Computed values

* Li2CuW2O8 (space group P-1), +1.5% uniaxial strain along [100]: PET-OMat-S (machine-learned potential) energy relative to the unstrained cell 1.019 meV/atom, uniaxial stress, positive in tension 1.922 GPa
* Sr2HfRuO6 (space group I4/m): RPBE density of states within about 0.2 eV of the Fermi level 0.291 states/eV per atom, spin polarisation near the Fermi level -99.44 %, largest spin moment on one atom 1.375 μB
* ZrHfBa₂O₆ (space group P4/mmm, No. 123), (110) plane strained biaxially by -0.8%: GGA-PBEsol (remark: without LO-TO splitting) highest zone-center phonon 763 cm-1
* Hf2TiVN4 (space group P2/m), -1.6% biaxial strain in the (001) plane: GGA-PBE lattice constant a 5.234 Å, lattice constant b 3.081 Å, lattice constant c 5.463 Å, density 10.22 g/cm³, mean distance to the nearest neighbour 2.167 Å, shortest distance from Hf to its first shell of neighbours 2.205 Å
* RhSr₂O₄ (space group I4/mmm, No. 139): LDA density of states within about 0.2 eV of the Fermi level 0.696 states/eV per atom, largest spin moment on one atom 0.000 μB, spin polarisation near the Fermi level -6.01 %
* B2 MgAu (space group Pm3̄m, No. 221): LDA volume 16.8 Å³/atom [expt.: volume 17.48 Å³/atom (diffraction)]
* MnZr₃Hf₄ (space group Pmm2, No. 25): LDA (remark: doubtful: it includes the strain energy of another functional's geometry) formation energy 0.18 eV/atom
* V₃WO₈ (space group C2/m, No. 12): r²SCAN density of states within about 0.4 eV of the Fermi level 0.359 states/eV per atom, spin polarisation near the Fermi level 97.85 %, largest spin moment on one atom 1.293 μB